C8H5BF3IO4 (P-1): calculated and measured properties

### Volume
| source | value | notes |
|---|---|---|
| r2SCAN+rVV10 | 11.26 Å³/atom | calculated |
| expt. | 12.29 Å³/atom | 298 K, diffraction |